Computed values

| Crystal | Symmetry | Case | Functional | Remark | Average volume per atom [Å³ per atom] | experimental value |
|---|---|---|---|---|---|---|
| BeZn₅S₄Te₂ | P3m1 | - | r²SCAN | - | 21.5 | - |
| MnCu₃ | Pm3̄m | - | SevenNet-l3i5 (machine-learned potential) | not the ground state | 12.6 | - |
| Hf₃Sn | P6₃/mmc | - | GGA-PBEsol | - | 20.9 | - |
| GaAlBP3 | Imm2 | - | GGA-PBEsol | - | 17.1 | - |
| Sr₂Pd₄ZnSi₃ | P4̄m2 | - | HSE12s | - | 18.8 | - |
| C3H5N3O4 | Cc | at 3 GPa | rVV10 | - | 8.3 | C3H5N3O4 (Cc) at ambient pressure: volume = 9.47 Å³/atom (173 K, diffraction) |
| BaCu₂SnGe | I4mm | (001) in-plane biaxial strain of +2.4% | HSE06 | - | 22.8 | - |
| Ni₄AgGa | Cmmm | - | GGA-PBEsol | - | 11.9 | - |
| SrBi₂S₄ | R3̄m | - | r2SCAN+D3(BJ) | - | 26.5 | - |
| La₂NiSe₄ | Fmmm | - | r²SCAN | - | 24.7 | - |
| ordered W₀.₅Mo₀.₅Se₂ | Cmm2 | - | GFN1-xTB (tight binding) | doubtful: it relaxed to a cell whose proportions differ from the given one's by over 8% | 19.5 | - |
| V₃Co | Pm3̄n | +2% [110] uniaxial strain | MEAM (force field) | - | 13.0 | - |